| formula | symmetry | system | functional | remark | result | measured |
|---|---|---|---|---|---|---|
| Sn5SeTe4 | C2/m | - | DFT (PBE) | - | lattice constant a 14.82 Å; lattice constant b 4.475 Å; lattice constant c 10.95 Å; density 6.212 g/cm³; mean distance to the nearest neighbour 3.120 Å; β of the conventional cell 119.5 ° | - |
| ordered AlSb0.5As0.5 | P-4m2, tetragonal | - | r2SCAN+D3(BJ)-ATM | - | hole mass (harmonic mean over directions) 0.213 m_e | - |
| ordered In0.25Ga0.25Al0.5Sb | P-4m2, tetragonal | - | DFT (r2SCAN) | - | calculated smallest direct gap 0.894 eV | - |
| Bi6SSe4Te4 | - | sheet | LAK | doubtful | electron affinity 4.59 eV | - |
| rock-salt CdS | Fm-3m | - | PBE0@PBE | - | calculated smallest direct gap 3.523 eV | CdS (wurtzite, P63mc): band gap = 2.41 eV (300 K) |
| Fe2Co3Ni3 | P4mm, tetragonal | - | DFT (r2SCAN) | - | density of states within about 0.2 eV of the Fermi level 0.594 states/eV per atom; spin polarisation near the Fermi level -58.21 %; largest spin moment on one atom 2.980 μB | - |
| rhombohedral barium titanate | - | - | DFT (PBEsol) | - | lowest optical phonon at the zone centre (negative if imaginary) 163.8 cm⁻¹; mean electronic relative permittivity 6.072; long-wavelength refractive index (mean over directions) 2.464 | BaTiO3 (P4mm): electronic permittivity = 5.76 (approximate, square of visible refractive index 2.4); BaTiO3 (phase not stated): refractive index = 2.42 (at 632.8 nm, above the Curie temperature) |
| tantalum disilicide | Fm-3m, cubic | - | DFT (PBE) | - | density of states within about 0.2 eV of the Fermi level 0.756 states/eV per atom; energy relative to the MoSi2 type structure 833.5 meV/atom | - |
| sodium iron trifluoride | Cmcm, orthorhombic | - | WC | - | density of states within about 0.2 eV of the Fermi level 0.655 states/eV per atom; spin polarisation near the Fermi level -100 %; largest spin moment on one atom 3.554 μB | NaFeF3 (Pnma): ordered moment = 4.25 μB (for Fe, at 2 K, by neutron diffraction, on a powder) |
| B20 RuGe | P213 | - | SCAN | - | volume 14.1 Å³/atom | - |
| wurtzite aluminum antimonide | P6_3mc, hexagonal | - | r2SCAN+D3(BJ) | without LO-TO splitting | highest zone-center phonon 331 cm-1 | AlSb (F-43m): highest zone-centre phonon = 319 cm⁻¹ (infrared reststrahlen reflectivity) |
| lithium thiogallate | P-3m1, trigonal | -3% biaxial strain in the (0001) plane | DFT (PBEsol) | - | energy relative to the unstrained cell 18.63 meV/atom; mean in-plane stress, positive in tension -6.390 GPa | - |
| CuAu-ordered GaP0.5As0.5 | - | -1.6% biaxial strain in the (001) plane | GFN1-xTB (tight binding) | - | volume 22.8 Å³/atom | - |
| cubic Laves phase ZrV2 | - | +2.4% biaxial strain in the (001) plane | MACE-MPA-0 (machine-learned potential) | - | lowest optical phonon at the zone centre (negative if imaginary) -46.89 cm⁻¹ | - |
| PtNiSi | P63/mmc | - | PET-OMat-S (machine-learned potential) | - | formation energy -0.49 eV/atom | - |
| NaSb3O9 | P6/mmm, hexagonal | -2% biaxial strain in the (0001) plane | DFT (PBE) | - | lattice constant a 7.355 Å; lattice constant c 3.979 Å; density 4.741 g/cm³; mean distance to the nearest neighbour 2.008 Å; shortest distance from Na to its first shell of neighbours 2.514 Å; longest distance from Na to its first shell of neighbours 2.514 Å | - |
| LiCNi3 | Pm-3m, cubic | on the lattice of MgCNi3 | r2SCAN+rVV10 | - | magnetic moment 0.18 μB/atom | - |
| MnHgSe2 | Cm, monoclinic | +3% uniaxial strain along [001] | LDA+U | - | magnetic moment 0.00 μB/atom | - |
| Ga | Cmce | +1% uniaxial strain along [010] | PET-OMat-S (machine-learned potential) | - | energy relative to the unstrained cell 0.428 meV/atom; uniaxial stress, positive in tension 0.696 GPa | - |
| B5As2Sb3 | R3m, rhombohedral | - | TPSS | - | electron effective mass 0.31 m_e | - |
| defect chalcopyrite CdAl2Te4 | I-4, tetragonal | - | PBE0@PBE | - | calculated band gap 2.98 eV | - |
| MnPtO3 | R3c, rhombohedral | - | WC | - | magnetic moment 0.00 μB/atom | - |
| cubic perovskite CaHfO3 | Pm-3m | at 1.5 GPa | DFT (r2SCAN) | doubtful | lattice constant a 4.058 Å; mean distance to the nearest neighbour 2.197 Å; mean distance from the Hf site to its 6 nearest neighbours 2.029 Å | - |
| zinc-blende gallium bismuthide | - | - | WC | - | density of states within about 0.2 eV of the Fermi level 0.112 states/eV per atom | - |
| Fe2PtNi | Pmmm, orthorhombic | +2% biaxial strain in the (001) plane | DFT-LDA | - | magnetic moment 1.57 μB/atom | - |
| MoSeTe | P6_3mc, hexagonal | +0.5% biaxial strain in the (0001) plane | rev-vdW-DF2 | - | energy relative to the unstrained cell 0.541 meV/atom; mean in-plane stress, positive in tension 0.855 GPa | - |
| In2NAs | P3m1, trigonal | - | revPBE | - | density of states within about 0.2 eV of the Fermi level 0.183 states/eV per atom; mean Fermi velocity 3.925 10⁵ m/s | - |
| CuBiNF | P3m1 | on the lattice of CuInNF | DFT (r2SCAN) | - | mean distance to the nearest neighbour 2.050 Å; mean distance from the Bi site to its 4 nearest neighbours 2.367 Å | - |
| ordered In0.5Ga0.5S0.5Se0.5 | P-6m2, hexagonal | - | PBE+D3(BJ) | - | hole mass (harmonic mean over directions) 0.382 m_e; shear modulus (Hill average) 16.10 GPa; Young's modulus (Hill average) 40.87 GPa; elastic constant C11 79.40 GPa; elastic constant C12 24.89 GPa | - |
| InGaAlN3 | P3m1, trigonal | - | DFT (PBEsol) | doubtful | static dielectric constant 11.2 | - |
| ordered CdGe0.5Si0.5O3 | R3, rhombohedral | - | HSE06@PBE | - | calculated band gap 3.67 eV | - |
| LiBaP | P-62m, hexagonal | +2.4% biaxial strain in the (0001) plane | MACE-MPA-0 (machine-learned potential) | without LO-TO splitting | highest zone-center phonon 257 cm-1 | - |